PBE+D3(BJ) predicts that orthorhombic In₂B₄N₃P₃ (Amm2, No. 38) (at 2 GPa) has a mean atomic volume of 14.4 A^3/atom.
optB88-vdW predicts that rhombohedral ordered CuS₀.₆Se₀.₄ (R3m, No. 160) has a mean atomic volume of 19.4 A^3/atom.
PBE predicts that trigonal Hg₆S₃Te₂Se (P31m, No. 157) (on the lattice of Cd6S3Te2Se) (remark: without LO-TO splitting) has an ω_max(Γ) of 239 1/cm.
GW (G0W0@PBEsol) predicts that WZ AlAs (+0.75% uniaxial strain along [1-100]) has a calculated energy band gap of 2.25 eV. In experiments on unstrained AlAs (zincblende, F-43m), the band gap is 2.15 eV (298 K).
MACE-MPA-0 (machine-learned potential) predicts that SnSi3 (P-4m2) has a bulk modulus K of 74 GPa.
PET-MAD-S 1.6 (machine-learned potential) predicts that hexagonal YN (yttrium nitride) (P6̄m2, No. 187) has a mean atomic volume of 14.7 A^3/atom. When YN (Fm-3m) is measured, the volume is 14.50 Å³/atom (diffraction).
PBE predicts that HgZnTe2 (R3m) (-1.2% biaxial strain in the (0001) plane) has a minimum optical phonon frequency ω_min at the Γ point (imaginary modes negative) of 45.22 1/cm.
PBE gives orthorhombic ordered In₀.₂₅Sc₀.₇₅N (Pmmn, No. 59) a calculated energy band gap of 1.34 eV.